Calculated properties

Within PBEsol, Mn₃GaN in Pm3̄m, no. 221 (+0.5% equibiaxial strain in (001)) is found to have a magnetic moment of 0.60 μB per atom.
Within PBEsol, BVS₄ in Cmmm, no. 65 (at p = 15 GPa) is found to have a magnetic moment of 0.02 μB per atom.
LaMnSi₂ in Cmcm, no. 63 was studied in PBE, where its magnetic moment equals 0.46 μB per atom. When LaMnSi2 (Cmcm) is measured, the net moment is 0.45 μB/atom (extrapolated to infinite field, at 4.2 K, by magnetic measurements, on a polycrystal).
VTaO₄ in Pnc2, no. 30 was studied in PBE, where its magnetic moment equals 0.33 μB per atom.
CoHfF6 in Cmme was studied in r2SCAN, where its magnetic moment equals 0.00 μB per atom.
Within PBE, MnSiSb₂ in P3m1, no. 156 (+1.5% equibiaxial strain in (0001)) is found to have a magnetic moment of 0.87 μB per atom.
Within LDA, Fe3CoMnNi in P4mm (+2.4% shear strain between [001] and [110]) (remark: doubtful) is found to have a magnetic moment of 0.54 μB per atom.
Within PBEsol, Co₅Pd in Amm2, no. 38 (+3% equibiaxial strain in (001)) is found to have a magnetic moment of 1.47 μB per atom.
NiFe in C2/m, no. 12 was studied in PBE, where its magnetic moment equals 1.64 μB per atom. In experiments on Fe0.5Ni0.5 (alloy, Fm-3m), the saturation moment per atom is 1.65 μB (magnetisation).
Within PBE, Mn5O8 in C2/m is found to have a magnetic moment of 0.08 μB per atom.
ZrCr2N3 in P-3m1 (on the lattice of ZrTi2N3) was studied in PBEsol, where its magnetic moment equals 0.84 μB per atom.
Within AM05, La₂CoAlO₆ in P4/mmm, no. 123 (remark: doubtful: the k-mesh, or the interpolation on it, may be too coarse) is found to have a magnetic moment of 0.02 μB per atom.